compound & symmetry & system & functional & calculated E$_{gap}$ [eV] & lab value \\
\hline
YNbO$_{4}$ & Cmmm & on the lattice of TiNbO4 & vdW-DF-C09 & 2.29 & unstrained YNbO4 (monoclinic fergusonite, C2/c): band gap = 4.56 eV (powder, 300 K, diffuse reflectance) \\
ZrWN2O2 & Cm & - & DFT (PBE) & 1.28 & - \\